DFT results

| formula | space group | system | measured | method | remark | highest phonon wavenumber at q = 0 (without LO–TO splitting) [1/cm] |
|---|---|---|---|---|---|---|
| Al<sub>5</sub>Ga<sub>2</sub>P<sub>4</sub>Sb<sub>3</sub> | #160 | +4.5% biaxial strain in the (11-20) plane | - | DFT (r2SCAN) | without LO-TO splitting | 411 |
| Cu<sub>5</sub>Ge | #155 | - | - | hybrid DFT (HSE06) | without LO-TO splitting | 227 |
| MgSnF6 | R-3 | - | - | hybrid DFT (HSE06) | without LO-TO splitting | 647 |
| L11 PtCu | R-3m | +3% biaxial strain in the (11-20) plane | - | hybrid DFT (HSE06) | without LO-TO splitting | 189 |
| InSc<sub>4</sub>SiC<sub>2</sub> | #187 | - | - | DFT-PBEsol | without LO-TO splitting | 551 |
| Li<sub>2</sub>H<sub>6</sub>PtO<sub>6</sub> | #147 | -2.25% biaxial strain in the (0001) plane | - | BEEF-vdW | without LO-TO splitting | 3649 |
| wurtzite magnesium telluride | #186 | +0.75% biaxial strain in the (0001) plane | - | PET-OMAD-S+D3(BJ) (machine-learned potential) | without LO-TO splitting | 267 |
| Cu<sub>2</sub>GeS<sub>4</sub> | #121 | - | - | DFT-PBEsol | without LO-TO splitting | 365 |
| Ir<sub>3</sub>Rb<sub>2</sub>CsS<sub>6</sub> | #8 | +1% biaxial strain in the (001) plane | - | DFT (r2SCAN) | without LO-TO splitting | 359 |
| ZrAu | P4/nmm | - | - | DFT (r2SCAN) | without LO-TO splitting | 213 |
| Si2Ge3C | Imm2 | at 20 GPa | - | GFN1-xTB (tight binding) | without LO-TO splitting | 643 |
| Ca4Au4BiSb3 | P-43m | on the lattice of Sr4Au4BiSb3 | - | DFT (r2SCAN) | without LO-TO splitting | 165 |
| B2 LiPd | - | - | - | hybrid DFT (HSE06) | without LO-TO splitting | 361 |
| AlRh<sub>2</sub>Mo | #123 | - | - | hybrid DFT (HSE06) | without LO-TO splitting | 359 |
| Ru<sub>3</sub>WTi<sub>4</sub> | #123 | on the lattice of Ti4WCo3 | - | SevenNet-l3i5 (machine-learned potential) | without LO-TO splitting | 306 |
| discandium trisulfide | #148 | at 0.5 GPa | - | r2SCAN+D3(BJ) | without LO-TO splitting | 364 |
| Al2TeS4 | C2/m | on the lattice of Ga2TeS4 | - | PET-MAD-S 1.6+D3(BJ) (machine-learned potential) | without LO-TO splitting | 543 |
| Mg3CdTe4 | P-4m2 | - | - | PBEsol+SOC | without LO-TO splitting | 277 |
| Pd<sub>3</sub>AuW<sub>2</sub> | #25 | - | - | HSE03 | without LO-TO splitting | 216 |
| MnP-type nickel monosilicide | #62 | +1% uniaxial strain along [100] | NiSi (Pnma): highest zone-centre phonon 398 cm⁻¹ (film, Raman scattering at room temperature) | DFT (r2SCAN) | without LO-TO splitting | 414 |
| BiCa<sub>2</sub>SbO<sub>6</sub> | #148 | - | - | DFT (r2SCAN) | without LO-TO splitting | 677 |
| GaAl3As3Sb | P3m1 | +1.2% biaxial strain in the (0001) plane | - | PET-MAD-S 1.6 (machine-learned potential) | without LO-TO splitting | 370 |
| MgV2S6 | C2/m | -1.5% biaxial strain in the (001) plane | - | DFT-PBEsol | without LO-TO splitting | 541 |
| ordered Mg<sub>0.25</sub>Cd<sub>0.75</sub>S<sub>0.5</sub>Te<sub>0.5</sub> | #6 | on the lattice of MgZn3S2Te2 | - | DFT-PBEsol | without LO-TO splitting | 418 |